DFT results

| Compound | Symmetry | System | lab value | Functional | Remark | Result |
|---|---|---|---|---|---|---|
| Ag2MnGeSe4 | I-42m | - | - | DFT (PBE) | not the ground state | largest single-site spin moment (m_max) 4.617 μ_B |
| Mn₄Ti₂O₉F₂ | C2/m | - | - | DFT (r2SCAN) | - | magnetic moment per atom 0.94 Bohr magnetons per atom |
| GeSiCSn | R3m | - | - | PET-OMat-S (machine-learned potential) | - | average volume per atom 19.0 Å³ per atom |
| Ti₂IrPtSi₄ | Pm | - | - | PET-OMat-S (machine-learned potential) | - | compression modulus 160 GPa |
| ordered Sc₀.₅Ga₀.₅N | C2/m | +3% biaxial strain in the (001) plane | - | DFT-LDA | - | average volume per atom 10.5 Å³ per atom |
| La₂LuNbO₇ | Ama2 | - | - | DFT-LDA | - | density ρ 7.396 g/cc; mean nearest-neighbour distance 2.084 Å; cell length a 7.597 Å; lattice constant b 7.338 Å; lattice constant c 10.60 Å; ⟨d⟩ from the Lu site to its 7 NNs 2.289 Å |
| ordered Ta₀.₂₅Nb₀.₇₅O₂ | Cmmm | +2% biaxial strain in the (001) plane, other dimensions held | - | DFT (PBEsol) | - | density of states within about 0.4 eV of the Fermi energy 0.466 states/eV per atom; average in-plane stress (tensile positive) 10.91 GPa |
| NiAgIn | P3m1 | -1% uniaxial strain along [1-100] | - | DFT (PBEsol) | - | mean transverse strain ε_trans 0.442 % |
| InGaNSb | P3m1 | -1% biaxial strain in the (0001) plane | - | LAK | - | density of states within about 0.2 eV of the Fermi energy 0.187 states/eV per atom |
| Zr₃Al₃C₅ | P6₃/mmc | -3.6% biaxial strain in the (11-20) plane | - | DFT (PBEsol) | - | ε_zz (z normal to the (112̄0) plane) 2.086 % |
| CrPt₂CoO₄ | P1̄ | +0.8% biaxial strain in the (010) plane | - | DFT (PBEsol) | - | average volume per atom 10.5 Å³ per atom |
| ordered W₀.₇₅Mo₀.₂₅O₃ | Pmm2 | -1.2% uniaxial strain along [010] | - | DFT (PBE) | - | strain energy E_s 1.421 meV/atom; stress along the uniaxial loading direction (positive for tension) -2.543 GPa |
| fcc cobalt metal | - | - | Young's modulus 199.7 GPa (β (fcc), 298 K), C11 225 GPa (298 K); Co (hcp (A3), P63/mmc): shear modulus 79.92 GPa | PBE+rVV10L | - | density of states within about 0.2 eV of the Fermi energy 1.178 states/eV per atom; average Fermi velocity 3.702 10⁵ m/s; spin polarization near E_F -74.28 %; Voigt–Reuss–Hill shear modulus 105.6 GPa; Young's modulus (Voigt–Reuss–Hill average) 273.6 GPa; elastic stiffness constant C11 304.4 GPa |
| ordered Ga₀.₅Al₀.₅N | P3m1 | +1.5% biaxial strain in the (0001) plane | - | DFT (PBE) | without LO-TO splitting | highest Γ-point phonon frequency 674 cm^-1 |
| Ba2AgAuP2 | P-6m2 | - | - | PET-OMat-S (machine-learned potential) | - | average volume per atom 26.5 Å³ per atom |
| BaSr₂Cl₆ | P6̄ | - | - | DFT (r2SCAN) | doubtful | orientationally averaged effective hole mass (harmonic average) 1.400 m₀ |